Compound  Space group  System  Method  Remark  Result  experimental value
PtNiZn3  C2/c  (001) surface plane, 6.4 Å thick layer  SG4  doubtful: it includes the strain energy of another functional's geometry  surface energy 1.49 J/m²  -
Mg4Sc5Au  P4/mmm  neutral Au monovacancy (VAu), 40-atom supercell, referenced to the pure elements  r²SCAN  -  formation energy E_f 2.71 eV  -
ordered Sn0.1Ge0.1Si0.8  P1  neutral Si monovacancy (VSi) (site 2 of 8), 30-atom supercell, referenced to the pure elements  HSE06  doubtful: it includes the strain energy of another functional's geometry  formation energy E_f 2.90 eV  -
TaNbSn  I4mm  (100) surface plane, 5.3 Å thick layer  HISS+SOC  -  calculated E_gap 0.00 eV  -
TaPd5Al4  P4/mmm  (101) surface, 5.8 Å film  r²SCAN  -  average nearest-neighbor distance 2.526 Å; geometric slab thickness excluding atomic radii 5.568 Å; smallest interatomic separation 2.503 Å  -
Rb2LiCdF6  Fm-3m  -  LDA  doubtful: the average over energy may be far from the value at the Fermi level itself, and can even change the other way  DOS near EF (about ±0.4 eV) 0.561 states/eV per atom  -
Ta2NbSiC4  P3m1  (11-20) surface plane, 6.6 Å thick layer  HSE06  -  work function 4.07 eV  -
Si4CGe3  I-42m  B replacing C (BC), substitution level 1/8  r²SCAN  -  cell length a 5.249 Å; lattice constant c 10.44 Å; mean distance between the dopant and its 4 nearest neighbours 2.018 Å; change in cell volume per atom 0.589 %  -
CaNi2Zn3  P6/mmm  Sn replacing Zn (SnZn) (site 1 of 2), 11.1% Sn doping  HSE12s  -  DOS near EF (about ±0.4 eV) 0.406 states/eV per atom  -
CuSn2Sb3  Cc  Ga replacing Sn (GaSn) (site 2 of 2), substitution level 1/12  r²SCAN  -  DOS near EF (about ±0.4 eV) 0.172 states/eV per atom  -
TiTa2NbC4  P4/mmm  neutral Ta-on-Nb antisite (TaNb), 32-atom simulation cell  PBEsol  -  DOS near EF (about ±0.4 eV) 0.313 states/eV per atom  -
C40 tantalum disilicide  P6_422  -  HSEsol  -  mean atomic volume 14.2 Å³ per atom  volume 14.47 Å³/atom (diffraction)
Ti4N5  I4/m  (100) surface plane, 13.2 Å thick layer  optB88-vdW  -  work function 3.52 eV  -
γ′-trinickel aluminide  Pm-3m  As replacing Al (AsAl), substitution level 1/8  SevenNet-l3i5 (machine-learned potential)  -  substitution energy 1.01 eV  -
EuRhAl4SiGe  I4/mmm  -  MACE-MPA-0 (machine-learned potential)  -  S-wave velocity of the polycrystalline material 2.897 km/s; Debye temperature ΘD from the average sound velocity 363.2 K  -
Pd2Cu2InSn  I4mm  (100) surface plane, 3.8 Å thick layer  SevenNet-0 (machine-learned potential)  -  surface energy 1.05 J/m²  -
Mo6S7Br  R-3  distant dopant pair  r²SCAN  -  minimum Br–Br separation 5.481 Å  -
CuZnTe2  P3m1  -  HSEsol  -  DOS near EF (about ±0.2 eV) 0.412 states/eV per atom; mean carrier speed at the Fermi energy 5.549 10⁵ m/s  -
ordered Cd0.5Hg0.5S0.5Se0.5  P3m1  -  r²SCAN  -  cell length a 4.266 Å; lattice constant c 13.93 Å  -
ScInCrF6  C2  neutral F monovacancy (VF) (site 3 of 3), 27-atom supercell, referenced to the pure elements  HSE06  -  formation energy E_f 5.93 eV  -
Hf4Zr3C7  R-3m  -  r²SCAN  -  DOS near EF (about ±0.4 eV) 0.133 states/eV per atom  -
CaY2Se4  Imma  Bi replacing Se (BiSe) (4-fold site), substitution level 1/32  PET-OMat-S (machine-learned potential)  -  substitution energy 3.38 eV  -
HfNi4Au  F-43m  -  r2SCAN+rVV10  -  DOS near EF (about ±0.4 eV) 0.677 states/eV per atom  -
Zr2Pt2AlBi  I-42d  (110) surface, 4.5 Å film  optB88-vdW  doubtful: it includes the strain energy of another functional's geometry  surface energy 1.68 J/m²  -
La8SbP3Te4  R-3m  Se replacing P (SeP), substitution level 1/6  vdW-DF  -  DOS near EF (about ±0.4 eV) 0.477 states/eV per atom  -
PbS2 (lead(IV) sulfide)  Pnnm  (010) surface plane, 10.5 Å thick layer  HISS  -  conduction band minimum below the vacuum level 3.11 eV  -
Mg2Rh3In  P4/mmm  -  HSE06  -  calculated E_gap 0.00 eV  -
MgZr3Co2  P4/mmm  (110) surface plane, 8.6 Å thick layer  r²SCAN  doubtful: it includes the strain energy of another functional's geometry  surface energy 1.51 J/m²  -
AuInTe2  -  neutral Te-on-In antisite (TeIn) in a sheet, 32-atom supercell, referenced to the pure elements  MACE-MPA-0+D3(BJ) (machine-learned potential)  -  formation energy E_f 1.90 eV  -
NbO (niobium monoxide)  Pm-3m  W replacing Nb (WNb), 4.17% W doping  HSE06  -  DOS near EF (about ±0.4 eV) 0.295 states/eV per atom  -
Mg3PtPd  Cmcm  (010) surface plane, 15.9 Å thick layer  rev-vdW-DF2  -  work function 2.76 eV  -
SrAu4Sb  F-43m  neutral B in an interstitial position (B_i), 24-atom supercell, referenced to the pure elements  SevenNet-0 (machine-learned potential)  -  formation energy E_f 0.96 eV  -